DFT results

r²SCAN+U run on CoRbO₂ (space group Ama2, #40) finished: heat of formation = -1.4 eV/atom
r²SCAN run on Ba2LaTaO6 (space group C2/m) finished: calculated direct gap E_g^dir = 4.24 eV
r²SCAN+rVV10 run on Bi₂PbTe₄ (space group R3m, #160) finished: calculated direct gap E_g^dir = 0.16 eV
r²SCAN+rVV10 run on Cs₃P₇ (space group R3c, #161) finished: heat of formation = -0.5 eV/atom
r²SCAN run on PtRbAs (space group P2₁/c, #14) finished: mass density = 7.01 g/cm3, energy above the lowest-energy combination of other phases = -76 meV atom⁻¹, E_coh per atom = 3.73 eV/atom, density of states at the Fermi level = 0.21 per eV per atom
r²SCAN run on CaAl₂O₄ (monocalcium aluminate) (space group Fd3̄m, #227) finished: average volume per atom = 11 Å³/atom; vs experimental value: CaAl2O4 (P21/c): volume 12.73 Å³/atom (diffraction)
r²SCAN run on RbPF₆ (rubidium hexafluorophosphate) (space group Fm3̄m, #225) finished: mass density = 2.22 g/cm3, energy above the lowest-energy combination of other phases = 40 meV atom⁻¹, E_coh per atom = 4.17 eV/atom
DD-r²SCANH with spin-orbit coupling run on cubic lanthanum aluminate finished: calculated energy band gap = 5.8 eV; vs experimental value: LaAlO3 (perovskite, R-3c): band gap 5.6 eV
G0W0@r²SCAN, before the exciton run on LiGaO2 (space group Pna21) finished: calculated G₀W₀ quasiparticle gap (excitonic effects neglected) = 6.20 eV
r²SCAN run on Th₂AsN₂ (space group P3̄m1, #164) finished: magnetic moment = 0.1 Bohr magnetons per atom
r²SCAN run on BaCu2S2 (space group Fmmm) finished: mass density = 5.01 g/cm3, energy above the lowest-energy combination of other phases = 62 meV atom⁻¹, E_coh per atom = 4.21 eV/atom
r²SCAN run on NiNbB₂ (space group Pnma, #62) finished: heat of formation = -0.7 eV/atom